Calculated properties

* Hf2Ta3Al6 (Cmmm): LAK density of states N(E) averaged over approximately EF ± 0.4 eV 0.450 states/eV per atom
* Al₅Te₆ (C2/m): optB88-vdW density of states N(E) averaged over approximately EF ± 0.4 eV 0.281 states/eV per atom
* Cr₈CoFe₃O₁₆ (P-4m2): PBE+U computed gap between occupied and unoccupied bands at the sampled k-points (may overestimate the band gap, reported as 0 below 0.1 eV) 2.19 eV
* C₄H₇BrINS₂ (Cc): DFT (PBEsol) mh* (harmonic average over directions) 2.502 mₑ
* CoPt₆Si₇ (P4/mmm): LDA (VWN) density of states N(E) averaged over approximately EF ± 0.4 eV 0.436 states/eV per atom
* chalcopyrite InCuTe₂, -2% biaxial strain parallel to (001): r2SCAN meta-GGA volume 29.8 A^3/atom; vs experimental value: unstrained InCuTe2 (I-42d): volume 29.33 Å³/atom (diffraction)
* beta-FeSi₂: DFT (PBEsol) me* 5.35 mₑ
* BiLaRb₂S₄ (P2/m): MS2 computed band gap 2.18 eV
* GaAuSe₂ (P4₂/m): HSE06 hybrid DFT lattice constant a 6.518 Å, lattice constant c 6.394 Å, density 5.192 g/cm3, avg. NN distance rNN 2.429 Å
* ordered Cs₀.₂₅K₀.₂₅Na₀.₅MgAs (I4mm): HSE06 hybrid DFT computed smallest direct gap 1.510 eV
* BiSc₄Te₃ (Pmmm): MACE-MPA-0 (machine-learned potential) compression modulus 58 GPa
* Ti₂ZrSrO₇ (C2): optB86b-vdW me* 1.93 mₑ
* C₈H₆Se₂ (P2₁/c), P = 3 GPa: HISS computed smallest direct gap 3.366 eV
* Ni₆SnFe (P4/mmm): DFT (PBEsol) reflectance R at λ = 589 nm 67.69 %, n(589 nm) 2.313, Im(ñ) at 589 nm 4.202, n(193 nm) 1.329, Im(ñ) at 193 nm 2.042
* BiBa₂KO₅ (Immm), -0.5% biaxial strain parallel to (010): SG4 volume 18.5 A^3/atom
* Na4TiVF10 (C2/m): DFT (PBEsol) magnetic moment 0.19 Bohr magnetons per atom